Computed values

| Compound | Space group | System | Functional | Remark | Result | experimental value |
|---|---|---|---|---|---|---|
| rutile NbO2 | P42/mnm | at 12 GPa | r2SCAN | - | length of lattice vector a 4.883 angstrom; lattice parameter c 2.838 angstrom; mass density 6.130 g/cm³; mean nearest-neighbor separation 1.971 angstrom; distance from niobium to the closest atom in its first coordination shell 1.971 angstrom; d<sub>max</sub> from Nb to its first coordination shell 2.052 angstrom | NbO2 (rutile type, P42/mnm) at ambient pressure: density = 5.9 g/cm³; NbO2 (rutile, P42/mnm) at ambient pressure: a = 4.846, c = 3.031 Å (high-temperature form) |
| FeLa<sub>5</sub>Pb<sub>3</sub> | #193 | - | PBE | - | length of lattice vector a 9.801 angstrom; lattice parameter c 6.889 angstrom | - |
| ordered HgSe<sub>0.5</sub>Te<sub>0.5</sub> | #156 | - | PBEsol | - | length of lattice vector a 4.477 angstrom; lattice parameter c 7.337 angstrom; mass density 7.923 g/cm³; mean nearest-neighbor separation 2.701 angstrom | - |
| Ge<sub>2</sub>SnSr | #123 | 0.5 GPa | r2SCAN | - | length of lattice vector a 4.729 angstrom; lattice parameter c 4.293 angstrom; mass density 6.082 g/cm³; mean nearest-neighbor separation 3.193 angstrom; mean distance between the germanium site and the 12 closest atoms 3.243 angstrom | - |
| fluorite-type LuH2 | Fm-3m | +1% biaxial strain in the (111) plane | PBEsol | - | length of lattice vector a 4.989 angstrom; mass density 9.467 g/cm³; mean nearest-neighbor separation 2.151 angstrom; distance from lutetium to the closest atom in its first coordination shell 2.151 angstrom; d<sub>max</sub> from Lu to its first coordination shell 2.163 angstrom; ε<sub>⊥</sub> (normal to the (111) plane) -0.415 % | unstrained LuH2 (fluorite, Fm-3m): a = 5.034 Å (298 K), density = 9.22 g/cm³ |
| KScSn2O6 | Amm2 | - | PBEsol | - | length of lattice vector a 8.066 angstrom; b lattice parameter 5.643 angstrom; lattice parameter c 5.862 angstrom; mass density 5.197 g/cm³; mean nearest-neighbor separation 2.093 angstrom | - |
| Bi<sub>2</sub>GaInO<sub>6</sub> | #187 | - | PBEsol | - | length of lattice vector a 3.675 angstrom; lattice parameter c 12.27 angstrom; mass density 8.082 g/cm³; mean nearest-neighbor separation 2.092 angstrom | - |
| ordered Sc<sub>0.5</sub>Ga<sub>0.5</sub>N | #166 | - | PBEsol | - | length of lattice vector a 3.106 angstrom; lattice parameter c 14.76 angstrom; mass density 5.768 g/cm³; mean nearest-neighbor separation 2.162 angstrom | - |
| Ag<sub>2</sub>NaPS<sub>4</sub> | #121 | -3.6% uniaxial deformation along [001] | LDA | - | length of lattice vector a 6.052 angstrom; lattice parameter c 9.041 angstrom; mass density 3.991 g/cm³; mean nearest-neighbor separation 2.247 angstrom; distance from sulfur to the closest atom in its first coordination shell 2.051 angstrom; d<sub>max</sub> from S to its first coordination shell 2.051 angstrom | - |
| Bi<sub>4</sub>BrCl<sub>3</sub>O<sub>4</sub> | #38 | +1.5% equibiaxial strain in (001) | PBE+D3(BJ) | - | length of lattice vector a 3.973 angstrom; b lattice parameter 7.944 angstrom; lattice parameter c 14.74 angstrom; mass density 7.757 g/cm³; mean nearest-neighbor separation 2.597 angstrom; distance from chlorine to the closest atom in its first coordination shell 3.070 angstrom | - |
| AsAu<sub>2</sub>La<sub>2</sub>Sn | #187 | - | PBE | - | length of lattice vector a 4.671 angstrom; lattice parameter c 8.136 angstrom; mass density 9.349 g/cm³; mean nearest-neighbor separation 2.913 angstrom; distance from arsenic to the closest atom in its first coordination shell 2.697 angstrom; d<sub>max</sub> from As to its first coordination shell 2.697 angstrom | - |
| Ba<sub>3</sub>Cr<sub>2</sub>IrO<sub>9</sub> | #194 | - | PBE+U | - | length of lattice vector a 5.763 angstrom; lattice parameter c 14.11 angstrom | - |
| O<sub>2</sub>PbSeZr | #123 | - | PBEsol | - | length of lattice vector a 4.137 angstrom; lattice parameter c 5.424 angstrom; mass density 7.323 g/cm³; mean nearest-neighbor separation 2.369 angstrom | - |
| S<sub>4</sub>Se<sub>2</sub>W<sub>3</sub> | - | two-dimensional (2D) nanosheet | PBE | - | length of lattice vector a 3.229 angstrom; b lattice parameter 16.76 angstrom; mean nearest-neighbor separation 2.446 angstrom; distance between the outermost atomic planes 3.315 angstrom | - |
| ordered Ge<sub>0.75</sub>Si<sub>0.25</sub> | #160 | - | PBEsol | - | length of lattice vector a 3.962 angstrom; lattice parameter c 19.41 angstrom; mass density 4.645 g/cm³; mean nearest-neighbor separation 2.412 angstrom; distance from silicon to the closest atom in its first coordination shell 2.397 angstrom; d<sub>max</sub> from Si to its first coordination shell 2.416 angstrom | - |
| ordered In<sub>0.25</sub>Ga<sub>0.75</sub>Te | #156 | -0.8% equibiaxial strain in (0001) | PBE+D3(BJ) | - | length of lattice vector a 4.100 angstrom; lattice parameter c 16.88 angstrom; mass density 5.639 g/cm³; mean nearest-neighbor separation 2.622 angstrom; distance from indium to the closest atom in its first coordination shell 2.606 angstrom; d<sub>max</sub> from In to its first coordination shell 2.806 angstrom | - |
| Mo3Fe3Al2C2 | P-4m2 | - | PBE | - | length of lattice vector a 4.002 angstrom; lattice parameter c 7.914 angstrom; mass density 6.989 g/cm³; mean nearest-neighbor separation 2.127 angstrom; distance from molybdenum to the closest atom in its first coordination shell 2.001 angstrom; d<sub>max</sub> from Mo to its first coordination shell 2.071 angstrom | - |
| TaNbMo2P4 | P3m1 | - | PBE | - | length of lattice vector a 3.284 angstrom; lattice parameter c 13.07 angstrom; mass density 8.024 g/cm³; mean nearest-neighbor separation 2.494 angstrom; distance from molybdenum to the closest atom in its first coordination shell 2.465 angstrom; d<sub>max</sub> from Mo to its first coordination shell 2.478 angstrom | - |
| CaMgN<sub>4</sub>Ta<sub>2</sub> | #119 | -2.25% equibiaxial strain in (001) | PBE | - | length of lattice vector a 4.342 angstrom; lattice parameter c 9.162 angstrom; mass density 9.273 g/cm³; mean nearest-neighbor separation 2.172 angstrom; distance from magnesium to the closest atom in its first coordination shell 2.172 angstrom; d<sub>max</sub> from Mg to its first coordination shell 2.330 angstrom | - |
| AlB<sub>3</sub>N<sub>4</sub> | #38 | - | rVV10 | - | length of lattice vector a 2.651 angstrom; b lattice parameter 13.18 angstrom; lattice parameter c 9.427 angstrom; mass density 2.328 g/cm³; mean nearest-neighbor separation 1.518 angstrom | - |
| zeta phase FeZn<sub>13</sub> | - | +1% equibiaxial strain in (001) | PBE | - | length of lattice vector a 10.84 angstrom; b lattice parameter 7.693 angstrom; lattice parameter c 5.069 angstrom; mass density 7.261 g/cm³; mean nearest-neighbor separation 2.577 angstrom; distance from zinc to the closest atom in its first coordination shell 2.534 angstrom | FeZn13 (C2/m): a = 13.424, b = 7.608, c = 5.061 Å (on the paper's own axes); unstrained FeZn13 (monoclinic, C2/m): density = 7.18 g/cm³ |
| Li<sub>6</sub>O<sub>6</sub>Te | #148 | +2.4% equibiaxial strain in (0001) | PBE | - | length of lattice vector a 5.932 angstrom; lattice parameter c 13.39 angstrom; mass density 3.239 g/cm³; mean nearest-neighbor separation 1.967 angstrom; distance from lithium to the closest atom in its first coordination shell 1.972 angstrom; d<sub>max</sub> from Li to its first coordination shell 2.183 angstrom | unstrained Li6O6Te (R-3): a = 7.922, c = 6.956 Å (diffraction) |
| InN<sub>3</sub>Sc<sub>2</sub> | #139 | -1.5% uniaxial deformation along [001] | PBE | - | length of lattice vector a 3.250 angstrom; lattice parameter c 13.62 angstrom; mass density 5.695 g/cm³; mean nearest-neighbor separation 2.223 angstrom; distance from scandium to the closest atom in its first coordination shell 2.189 angstrom; d<sub>max</sub> from Sc to its first coordination shell 2.298 angstrom | - |
| ordered Zr<sub>0.5</sub>Ti<sub>0.5</sub>Si<sub>2</sub> | #12 | -1% equibiaxial strain in (010) | r2SCAN | - | length of lattice vector a 14.12 angstrom; b lattice parameter 3.640 angstrom; lattice parameter c 7.158 angstrom; mass density 4.541 g/cm³; mean nearest-neighbor separation 2.507 angstrom; distance from silicon to the closest atom in its first coordination shell 2.328 angstrom | - |
| Ga4TeSe2S | P3m1 | - | PBE+D3(BJ) | - | length of lattice vector a 3.809 angstrom; lattice parameter c 15.96 angstrom; mass density 4.940 g/cm³; mean nearest-neighbor separation 2.467 angstrom | - |
| ordered Si<sub>3.5</sub>Ge<sub>1.5</sub>C<sub>2</sub> | #44 | +1.5% equibiaxial strain in (001) | PBEsol | - | length of lattice vector a 3.339 angstrom; b lattice parameter 24.33 angstrom; lattice parameter c 4.932 angstrom; mass density 3.835 g/cm³; mean nearest-neighbor separation 2.029 angstrom; distance from germanium to the closest atom in its first coordination shell 2.301 angstrom | - |
| polar orthorhombic HfO<sub>2</sub> | #29 | +1.5% equibiaxial strain in (001) | PBEsol | - | length of lattice vector a 5.283 angstrom; b lattice parameter 5.073 angstrom; lattice parameter c 4.975 angstrom; mass density 10.49 g/cm³; mean nearest-neighbor separation 2.065 angstrom; distance from hafnium to the closest atom in its first coordination shell 2.039 angstrom | unstrained HfO2 (tetragonal, P42/nmc): density = 10.01 g/cm³ (high-temperature phase) |
| LuO<sub>8</sub>Ta<sub>2</sub>Y | #3 | - | PBE | - | length of lattice vector a 5.120 angstrom; b lattice parameter 5.566 angstrom; lattice parameter c 5.302 angstrom; mass density 8.328 g/cm³; mean nearest-neighbor separation 1.988 angstrom; angle β between the conventional lattice vectors a and c 95.99 ° | - |
| monoclinic InSe | - | +3.6% equibiaxial strain in (001) | PBE+D3(BJ) | - | length of lattice vector a 12.32 angstrom; b lattice parameter 4.290 angstrom; lattice parameter c 4.219 angstrom; mass density 6.200 g/cm³; mean nearest-neighbor separation 2.702 angstrom; distance from indium to the closest atom in its first coordination shell 2.702 angstrom | unstrained InSe (phase not stated): density = 5.55 g/cm³ |
| C<sub>4</sub>MoTaZr<sub>2</sub> | #12 | +3% equibiaxial strain in (100) | r2SCAN | - | length of lattice vector a 10.52 angstrom; b lattice parameter 3.307 angstrom; lattice parameter c 5.735 angstrom; mass density 8.584 g/cm³; mean nearest-neighbor separation 2.281 angstrom; distance from carbon to the closest atom in its first coordination shell 2.257 angstrom | - |
| MgRuSn4 | I4/mcm | -1.2% biaxial strain in the (001) plane | PBE | - | length of lattice vector a 6.769 angstrom; lattice parameter c 11.47 angstrom; mass density 7.588 g/cm³; mean nearest-neighbor separation 2.856 angstrom; distance from ruthenium to the closest atom in its first coordination shell 2.854 angstrom; d<sub>max</sub> from Ru to its first coordination shell 2.867 angstrom | unstrained MgRuSn4 (I4/mcm): a = 6.747, c = 11.181 Å (diffraction) |
| CrHf<sub>3</sub>Mo<sub>2</sub>N<sub>6</sub> | #156 | -1% uniaxial deformation along [11-20] | PBEsol | not the ground state | length of lattice vector a 2.952 angstrom; lattice parameter c 16.77 angstrom; mass density 11.40 g/cm³; mean nearest-neighbor separation 2.176 angstrom; distance from hafnium to the closest atom in its first coordination shell 2.221 angstrom; d<sub>max</sub> from Hf to its first coordination shell 2.269 angstrom | - |